| compound | space group | system | theory | remark | result | measured |
|---|---|---|---|---|---|---|
| rhombohedral NaSnAs | R3m | - | LDA | - | mean atomic volume 26.0 Å³/atom | - |
| rhombohedral V₄Pt | R3̄m | - | PBEsol | - | bulk modulus B0 229 GPa | - |
| tetragonal DyTi₂Co₂ | I4/mmm | +1.5% uniaxial strain parallel to [100] | PBEsol+U+SOC | - | density of states within about 0.2 eV of the Fermi energy 0.844 states/eV per atom; maximum site-projected spin moment 4.934 μB; highest atom-resolved orbital moment mL in absolute value 2.840 μB | - |
| triclinic Cu₂InAlSSe₃ | P1 | - | MACE-MPA-0+D3(BJ) (machine-learned potential) | - | mean atomic volume 22.0 Å³/atom | - |
| kesterite copper zinc germanium sulfide | - | (110)-plane biaxial strain: +1.5% | HSE06 | without LO-TO splitting | highest Γ-point phonon frequency 375 1/cm | - |
| hexagonal MgGa | P6̄m2 | - | vdW-DF3-opt1 | - | mean atomic volume 19.2 Å³/atom | MgGa (I41/a): volume = 19.16 Å³/atom (diffraction) |
| tetragonal Pt₅AgSi | P4/mmm | - | HISS | - | density of states within about 0.2 eV of the Fermi energy 0.564 states/eV per atom | - |
| tetragonal Pd₅SiP | P4/mmm | - | BLYP | - | ΔEf -0.32 eV atom⁻¹ | - |
| orthorhombic Au₂SiSe₃ | Imm2 | - | r2SCAN+SOC | - | density of states within about 0.2 eV of the Fermi energy 0.235 states/eV per atom | - |
| cubic MgTaRu₂ | Fm3̄m | - | rev-vdW-DF2 | - | density of states within about 0.2 eV of the Fermi energy 0.749 states/eV per atom; avg. Fermi velocity vF 4.082 10⁵ m/s | - |
| cubic TiNi₂ | Fd3̄m | +0.8% uniaxial strain parallel to [001] | PET-OMAD-S (machine-learned potential) | - | lowest ω_opt(Γ) (< 0 if imaginary) 30.18 1/cm | - |
| trigonal PbCdSnTe₃ | P3m1 | - | PET-OMAD-S (machine-learned potential) | - | elastic constant C44 25.47 GPa; Poisson's ratio (Voigt–Reuss–Hill average) 0.318; longitudinal sound velocity vl (polycrystalline) 3.031 km s⁻¹; polycrystalline shear wave velocity 1.565 km s⁻¹; elastic-constant Debye temperature TD 167.3 K | - |
| fluorite-type MgF2 | Fm-3m | - | PBEsol | - | G_VRH 39.51 GPa; isotropic Young's modulus in the Voigt–Reuss–Hill (VRH) scheme 106.4 GPa; total energy with respect to the rutile-type structure 137.1 meV per atom; Poisson's ratio (Voigt–Reuss–Hill average) 0.347 | MgF2 (P42/mnm): shear modulus = 54.5 GPa (polycrystal), Young's modulus = 138 GPa (298 K), Poisson's ratio = 0.27 (polycrystal, hot pressed) |
| AgMgVSO3 | P1 | - | r2SCAN | - | mean atomic volume 17.5 Å³/atom | - |
| LaYLuF3Br6 | Cm | - | r2SCAN+D3(BJ) | - | computed band gap 4.17 eV | - |
| orthorhombic Ag₂CuAl₃ | Cmmm | in the Ru₂CuAl₃ lattice | r2SCAN | - | mean NN distance 2.517 angstrom; mean distance between the silver site and the 14 closest atoms 2.760 angstrom | - |
| orthorhombic Ag₂CdGeS₂Se₂ | Fmm2 | in the Ag₂CdSiS₂Se₂ lattice | r2SCANh | - | computed band gap 1.16 eV | - |
| orthorhombic Hf₂NbIrO₈ | Cmm2 | - | PET-MAD-S 1.6 (machine-learned potential) | without LO-TO splitting | highest Γ-point phonon frequency 764 1/cm | - |
| tetragonal CoNiZn₂ | P4/mmm | - | r2SCAN | without LO-TO splitting | highest Γ-point phonon frequency 291 1/cm | - |
| TiGeN2O | Cc | - | HSE06 | - | reciprocal of the direction-averaged inverse hole effective mass 1.859 mₑ; G_VRH 43.82 GPa; isotropic Young's modulus in the Voigt–Reuss–Hill (VRH) scheme 114.8 GPa; highest Γ-point phonon frequency of the simulation cell 914.0 1/cm; ΔH_mix relative to Ge₂N₂O (Cmc21) and Ti₂N₂O (Cmc21) 30.35 meV per atom; Poisson's ratio (Voigt–Reuss–Hill average) 0.310 | - |
| Ca2FeCo3Si2P2 | C2 | - | PBEsol | - | ΔEf -0.84 eV atom⁻¹ | - |
| tetragonal Pd₃Cu | I4/mmm | - | PBEsol | - | ρλ product along [001] 9.325 10⁻¹⁶ Ω m² | - |
| trigonal SiP (silicon phosphide) | P3̄m1 | (0001)-plane biaxial strain: -1% | r2SCAN50 | - | computed Eg^dir 5.060 eV | unstrained SiP (Cmc21): band gap = 1.71 eV |
| cubic MgAu₄Sn | F4̄3m | - | rSCAN | - | density of states within about 0.2 eV of the Fermi energy 0.277 states/eV per atom | - |
| tetragonal CaGeO₂S | P4mm | - | LDA | doubtful: it includes the strain energy of another functional's geometry | ΔEf -2.09 eV atom⁻¹ | - |
| monoclinic MgGa₂Te₂Se₂ | C2 | - | rev-vdW-DF2 | - | electron effective mass 0.17 mₑ | - |
| Sr6AgN | C2/m | - | HSE06 | - | lowest ω_opt(Γ) (< 0 if imaginary) 45.45 1/cm | - |
| monoclinic BeZn₃S₂Se₂ | Pm | - | PBEsol | - | electron effective mass 0.19 mₑ | - |
| tetragonal ZrGaAl₂ | I4/mmm | at 10 GPa | r2SCAN | - | ΔV/V0 -7.448 % | - |
| orthorhombic Sr₂TaNO₃ | Cmcm | - | evGW0@PBEsol | - | computed Eg^dir 2.131 eV | - |
| CuRh3 | I4/mmm | - | optB88-vdW | - | ΔEf 0.04 eV atom⁻¹ | - |
| MgH2 | Fm-3m | - | PBEsol | - | ΔEf -0.12 eV atom⁻¹ | MgH2 (P42/mnm): formation enthalpy = -75.3 kJ/mol, or -0.26 eV/atom (298.15 K) |